cubic NdPt3 intermetallic in #221, compare: structure by GGA-PBEsol (remark: 4f levels left out) => volume V from the PBE functional revised for solids (PBEsol) 17.70 Å³ per atom, energy of formation ΔEf (GGA-PBEsol) -0.814 eV/atom [experimental value: volume 16.72 Å³/atom (diffraction)]
monoclinic Hf5TaN6 (hafnium tantalum nitride) in #12, compare: mixture by GGA-PBEsol => volume V from the PBE functional revised for solids (PBEsol) 11.23 Å³ per atom, energy of formation ΔEf (GGA-PBEsol) -1.744 eV/atom